Simulation summary

Ga2SSe2 (Imm2), biaxial ε_∥ = +2%, (001) plane | HSE06 | calculated smallest direct gap 2.395 eV
ScBiS2 (C2/c) | PBEsol | volume 23.9 Å³/atom
Cd2ZnSe3 (Imm2) | PET-OMat-S (machine-learned potential) | lowest optical phonon at the zone centre (negative if imaginary) 43.78 cm⁻¹ | mean lattice thermal conductivity at 300 K 5.625 W/(m K) | mean lattice thermal conductivity at 300 K with a single isotope of each element 5.728 W/(m K) [expt.: Cd2ZnSe3 (alloy, P63mc): thermal conductivity = 2.449 W/(m K) (295 K, photopyroelectric diffusivity and effusivity)]
ScPd2Sb (I4/mmm) | PBEsol | density of states within about 0.2 eV of the Fermi level 0.223 states/eV per atom | mean Fermi velocity 3.425 10⁵ m/s | shear modulus (Hill average) 27.50 GPa | Young's modulus (Hill average) 77.28 GPa | elastic constant C11 181.9 GPa | elastic constant C12 92.56 GPa
Y2AuCu (P4/mmm) | PBEsol | lowest optical phonon at the zone centre (negative if imaginary) 14.61 cm⁻¹
Mg5HgO6 (P-3m1) | r²SCAN | density 5.728 g/cm³ | mean distance to the nearest neighbour 2.134 Å | lattice constant a 3.028 Å | lattice constant c 15.26 Å | mean distance from the Hg site to its 6 nearest neighbours 2.418 Å
Sn2CSi (C2) | PBEsol | density 5.780 g/cm³ | mean distance to the nearest neighbour 1.999 Å | lattice constant a 8.965 Å | lattice constant b 7.968 Å | lattice constant c 6.019 Å | β of the conventional cell 132.1 °
Rb2PdSe2 (Immm) | PBEsol | highest zone-centre vibration of the computed cell 234.1 cm⁻¹
CsZn4P3 (P4/mmm), +1.2% uniaxial strain along [001] | HSEsol | calculated smallest direct gap 0.868 eV
Cs6AgAu3I2 (I4mm) | AM05 | hole mass (harmonic mean over directions) 0.382 m_e | energy of mixing from Cs3Au2I and Cs3Ag2I in the P4/mmm structure 1.826 meV/atom
BaCa2LaNi (P4/mmm) | PBEsol | elastic constant C33 62.17 GPa | elastic constant C44 18.18 GPa | Drude plasma energy (mean over directions) 2.399 eV | Drude plasma energy (in the basal plane) 2.217 eV | Drude plasma energy (along c) 2.728 eV | resistivity times mean free path, ρλ (mean over directions) 27.86 10⁻¹⁶ Ω m²
L12 Fe3Ge, -2% axial strain in the [111] direction | SevenNet-0 (machine-learned potential) (remark: without LO-TO splitting) | highest zone-center phonon 224 cm-1
Cs3KBeBi2 (R3m) | PET-OMat-S (machine-learned potential) | bulk modulus 9 GPa
DyRu2P2 (I4/mmm) | PBEsol | formation energy -1.13 eV/atom
Sn7C (P-43m), +4.5% shear deformation between [001] and [110] | PBEsol (remark: without LO-TO splitting) | highest zone-center phonon 445 cm-1
silver aluminium sulfide (P-4m2), lattice parameters set to AgAlSe2 values | HSE06 | calculated smallest direct gap 2.234 eV [expt.: unstrained AgAlS2 (chalcopyrite, I-42d): band gap = 3.13 eV]
Sc3Te2Se (P-3m1) | PBEsol | density of states within about 0.2 eV of the Fermi level 0.740 states/eV per atom
SrMgGa4 (P6/mmm) | r²SCAN | lattice constant a 4.514 Å | lattice constant c 7.241 Å | density 5.079 g/cm³ | mean distance to the nearest neighbour 2.800 Å
Cs2SrMg2S4 (C2/m) | r²SCAN (remark: without LO-TO splitting) | highest zone-center phonon 391 cm-1
ordered W0.25Mo0.75S2 (P-6m2), +2.25% shear deformation between [1-100] and [0001] | PET-OMAD-S+D3(BJ) (machine-learned potential) (remark: without LO-TO splitting) | highest zone-center phonon 470 cm-1
Ta4MoPd (P4/mmm) | AM05 | volume 16.7 Å³/atom
NaAlTe2 (I4/mcm) | PBEsol (remark: doubtful) | static dielectric constant 15.5
ordered Mg0.75Cd0.25 (Pm-3m) | N12-SX (remark: doubtful) | mean Fermi velocity 11.97 10⁵ m/s
Mg3CdO4 (P4/nmm) | SOGGA | electron effective mass 0.29 m_e